| formula | space group | case | experiment | theory | calculated band-gap energy [eV] |
|---|---|---|---|---|---|
| CdInGaSe$_{4}$ | I-4 | -1.5% biaxial strain in the (110) plane | - | r2SCAN | 1.61 |
| ordered Mg$_{1.5}$Zn$_{0.5}$GeO$_{4}$ | R-3m | on the lattice of Mg3ZnSi2O8 | - | AM05 | 2.60 |
| ordered GeSe$_{0.5}$S$_{0.5}$ | Pmc2$_{1}$ | - | GeSe0.5S0.5 (alloy, Pnma): band gap = 1.28 eV (optical absorption) | r2SCAN | 0.78 |
| ordered In$_{0.5}$Ga$_{0.5}$AlO$_{3}$ | R3 | at 6 GPa | - | HSE06@PBE | 4.90 |
| YNbO$_{4}$ (yttrium niobate) | P-4m2 | - | YNbO4 (C2/c): band gap = 4.1 eV (powder, absorption edge and luminescence excitation) | HSE06+D3(BJ) | 3.16 |
| Rb3Au3Sb2 | R-3m | - | - | HSE06@PBE | 1.67 |
| Pb$_{2}$InVO$_{6}$ | Pmm2 | - | - | LDA+U | 1.47 |
| Tl$_{2}$SnCl$_{6}$ (thallium hexachlorostannate) | Fm-3m | -3.6% biaxial strain in the (001) plane | - | LDA | 1.94 |
| AlN (aluminum nitride) | - | - | band gap = 6.2 eV (wurtzite, 298 K) | LDA | 4.27 |
| PdFePt3Ni3 | P-4m2 | - | - | RPBE | 0.00 |
| Ge$_{2}$Ga$_{2}$O$_{5}$ | P-3m1 | at 1.5 GPa | - | GW (G0W0@PBE) | 1.00 |
| Ga$_{2}$AlNP$_{2}$ | Imm2 | - | - | GW (G0W0@PBE) | 1.07 |
| Ruddlesden–Popper Na$_{2}$La$_{2}$Ti$_{3}$O$_{10}$ | - | - | band gap = 3.5 eV (powder) | PBEsol | 2.14 |
| ScGeBi3Se7 | P3m1 | +1.8% shear strain between [0001] and [11-20] | - | HSEsol | 1.06 |
| ordered GeSe$_{0.5}$Te$_{0.5}$ | R-3m | - | - | HSE06@PBE | 0.62 |
| BiTaSe$_{4}$ | Cmmm | - | - | HSE03 | 0.00 |
| TiSe (titanium monoselenide) | P6$_{3}$/mmc | on the lattice of TiS | - | PBEsol | 0.00 |
| TiZr$_{2}$TaSi$_{4}$ | Pmm2 | - | - | r2SCAN | 0.00 |
| HfTiO4 | P-4m2 | - | HfTiO4 (orthorhombic, Pbcn): optical gap = 3.42 eV (film, annealed, indirect allowed transition, XPS Hf:Ti 0.38:0.62, optical absorption) | PBE | 2.47 |
| cubic strontium titanate | - | - | band gap = 3.2 eV (powder, photoelectrochemical photocurrent spectrum) | HSE06 | 3.33 |
| CsPbI$_{2}$Br perovskite | P4/mmm | - | - | PBEsol+D3(BJ) | 1.07 |
| hexagonal diamond (carbon) | - | -1% biaxial strain in the (0001) plane | unstrained C (diamond): band gap = 5.47 eV (near room temperature) | GW (G0W0@PBE) | 4.35 |
| ordered ZrSi$_{0.5}$Ge$_{0.5}$O$_{4}$ | Pmmm | -1% biaxial strain in the (010) plane | - | HSE06@PBE | 3.47 |
| LaBrCl$_{2}$ | Pm | -3% uniaxial strain along [100] | - | PBE0@PBE | 6.93 |